TiPdSi (space group Pnma), Ag substituting for Pd, 1 in 8 by r2SCAN meta-GGA -> cell length a 6.346 Å, lattice parameter b 3.779 Å, unit-cell edge length c 7.413 Å, average distance from the dopant site to its 12 nearest neighbors 2.777 Å, volume change per atom 0.789 %
A15 Mo3Ge by r2SCAN meta-GGA -> cell length a 4.934 Å; vs measured: a = 4.932 Å (β-W type)
K2CaHfSe4 (space group P2/m), Sb substituting for Ca, 1 in 4 by r2SCAN meta-GGA -> cell length a 7.188 Å, lattice parameter b 4.060 Å, unit-cell edge length c 7.914 Å, average distance from the dopant site to its 6 nearest neighbors 2.859 Å, volume change per atom -0.553 %
trigonal Te (space group P3121) by GGA-PBEsol -> cell length a 4.297 Å, unit-cell edge length c 5.950 Å, crystallographic density D_x 6.681 g cm⁻³, average nearest-neighbour interatomic distance 2.904 Å, shortest interatomic distance d_min 2.904 Å; vs measured: a = 4.457, c = 5.927 Å (A8, hexagonal, 298 K), density = 6.24 g/cm³ (hexagonal-rhombohedral, metallic)
PtAgCu6 (space group P4/mmm), Pd substituting for Ag, 1 in 4 by r2SCAN meta-GGA -> cell length a 3.699 Å, unit-cell edge length c 7.391 Å, average distance from the dopant site to its 12 nearest neighbors 2.609 Å, volume change per atom -0.541 %
AgCu5 (space group Cmmm), gold-on-copper substitution (site 2 of 3), substitution level 1/30 by r2SCAN meta-GGA -> cell length a 3.672 Å, lattice parameter b 11.03 Å, unit-cell edge length c 3.740 Å, average distance from the dopant site to its 12 nearest neighbors 2.661 Å, volume change per atom 1.509 %
Cd2ZnSe3 (space group P3m1), silver-on-cadmium substitution (site 2 of 2), substitution level 1/8 by r2SCAN meta-GGA -> cell length a 4.184 Å, unit-cell edge length c 10.48 Å, average distance from the dopant site to its 4 nearest neighbors 2.592 Å, volume change per atom -0.946 %
Fe5NiB6 (space group Amm2), selenium-on-boron substitution (site 1 of 4), substitution level 1/18 by GGA-PBEsol -> cell length a 9.349 Å, lattice parameter b 2.805 Å, unit-cell edge length c 7.293 Å, average distance from the dopant site to its 9 nearest neighbors 2.226 Å, volume change per atom 3.527 %
HgZnTe2 (space group P3m1), chlorine-on-tellurium substitution (next to 4 Hg), substitution level 1/16 by r2SCAN meta-GGA -> cell length a 4.471 Å, unit-cell edge length c 14.90 Å, average distance from the dopant site to its 4 nearest neighbors 2.990 Å, volume change per atom 0.801 %
ZrTi5C6 (space group C2/m) by r2SCAN meta-GGA -> cell length a 5.390 Å, lattice parameter b 9.336 Å, unit-cell edge length c 5.388 Å
XA-type Fe2CoSi by GGA-PBEsol -> cell length a 5.533 Å, crystallographic density D_x 7.794 g cm⁻³, average nearest-neighbour interatomic distance 2.396 Å, avg. distance from Fe to its 8 NNs 2.396 Å; vs measured: a = 5.64 Å (polycrystal, 295 K, powder X-ray diffraction)
TiPd7 (space group C2/m), Au substituting for Pd (next to 12 Pd), 1 in 28 by r2SCAN meta-GGA -> cell length a 5.531 Å, lattice parameter b 5.531 Å, unit-cell edge length c 8.288 Å, average distance from the dopant site to its 12 nearest neighbors 2.813 Å, volume change per atom 0.562 %
CrPt6Ni (space group P4/mmm) by r2SCAN meta-GGA -> cell length a 3.877 Å, unit-cell edge length c 7.747 Å
YAsTe (space group P4/nmm) by r2SCAN meta-GGA -> cell length a 4.065 Å, unit-cell edge length c 9.175 Å
MgPd3Au12 (space group P4/mmm), platinum-on-palladium substitution (site 2 of 2), substitution level 1/6 by r2SCAN meta-GGA -> cell length a 4.075 Å, unit-cell edge length c 16.32 Å, average distance from the dopant site to its 12 nearest neighbors 2.884 Å, volume change per atom 0.079 %
K2Ca2SbBi (space group P4mm), germanium-on-bismuth substitution, substitution level 1/4 by r2SCAN meta-GGA -> cell length a 5.363 Å, unit-cell edge length c 8.249 Å, average distance from the dopant site to its 9 nearest neighbors 3.587 Å, volume change per atom -1.033 %
Mo3C2Si (space group P6_3/mmc), rhenium-on-molybdenum substitution (6-fold site), substitution level 1/24 by r2SCAN meta-GGA -> cell length a 3.090 Å, unit-cell edge length c 17.34 Å, average distance from the dopant site to its 6 nearest neighbors 2.181 Å, volume change per atom -0.090 %
Zr5Ge3 (space group P6_3/mcm) by r2SCAN meta-GGA -> cell length a 8.077 Å, unit-cell edge length c 5.625 Å; vs measured: a = 8.029, c = 5.594 Å (D8_8)
MnAu14Ge (space group Amm2) by r2SCAN meta-GGA -> cell length a 9.387 Å, lattice parameter b 5.862 Å, unit-cell edge length c 10.16 Å
hexagonal LiO (space group P63/mmc), K substituting for Li (site 2 of 2), 1 in 16 by r2SCAN meta-GGA -> cell length a 3.284 Å, unit-cell edge length c 7.609 Å, average distance from the dopant site to its 6 nearest neighbors 2.297 Å, volume change per atom 11.57 %
AgS2 (space group Pa-3) by r2SCAN meta-GGA -> cell length a 6.197 Å, crystallographic density D_x 4.801 g cm⁻³, average nearest-neighbour interatomic distance 2.221 Å, shortest interatomic distance d_min 2.007 Å
CdInPS (space group R3m), gold-on-cadmium substitution, substitution level 1/7 by r2SCAN meta-GGA -> cell length a 4.148 Å, unit-cell edge length c 20.45 Å, volume change per atom -0.887 %
NbCo3Ni3Al (space group Amm2), germanium-on-aluminum substitution, substitution level 1/4 by r2SCAN meta-GGA -> cell length a 4.148 Å, lattice parameter b 4.991 Å, unit-cell edge length c 8.999 Å, average distance from the dopant site to its 12 nearest neighbors 2.547 Å, volume change per atom 0.085 %
monoclinic WO3 (space group P21/c), Al substituting for W (site 2 of 2), 1 in 8 by GGA-PBEsol -> cell length a 7.510 Å, lattice parameter b 7.518 Å, unit-cell edge length c 10.71 Å, average distance from the dopant site to its 6 nearest neighbors 1.880 Å, volume change per atom -1.529 %
KAsSe2 (space group Cc) by GGA-PBEsol -> cell length a 7.745 Å, lattice parameter b 10.60 Å, unit-cell edge length c 12.58 Å
YAu2 (space group I4/mmm) by r2SCAN meta-GGA -> cell length a 3.729 Å, unit-cell edge length c 9.006 Å, crystallographic density D_x 12.80 g cm⁻³, average nearest-neighbour interatomic distance 2.989 Å, shortest interatomic distance d_min 2.976 Å; vs measured: a = 3.691, c = 8.959 Å (MoSi2 type)
La3Pt2Ge4 (space group C2/m) by r2SCAN meta-GGA -> cell length a 11.47 Å, lattice parameter b 4.344 Å, unit-cell edge length c 8.571 Å, crystallographic density D_x 8.687 g cm⁻³, average nearest-neighbour interatomic distance 2.719 Å, conventional unit cell angle β 100.7 deg
CaMgSc4O8 (space group R3m), Ag substituting for Ca, 1 in 4 by r2SCAN meta-GGA -> cell length a 6.278 Å, unit-cell edge length c 15.43 Å, average distance from the dopant site to its 6 nearest neighbors 2.279 Å, volume change per atom -0.382 %
Ba4PtO6 (space group R-3c), rhodium-on-platinum substitution, substitution level 1/4 by r2SCAN meta-GGA -> cell length a 10.24 Å, unit-cell edge length c 12.68 Å, average distance from the dopant site to its 6 nearest neighbors 2.074 Å, volume change per atom -0.204 %
La2STe2 (space group Cmc21) by HSE06 hybrid DFT -> cell length a 4.539 Å, lattice parameter b 17.79 Å, unit-cell edge length c 8.258 Å
Mo3SnS7Te (space group P3m1) by r2SCAN+rVV10 -> cell length a 3.321 Å, unit-cell edge length c 25.11 Å
Ba2ZnAsSb (space group P2_1/m) by HSE06 hybrid DFT -> cell length a 7.939 Å, lattice parameter b 4.632 Å, unit-cell edge length c 10.06 Å, crystallographic density D_x 5.031 g cm⁻³, average nearest-neighbour interatomic distance 2.763 Å, conventional unit cell angle β 106.7 deg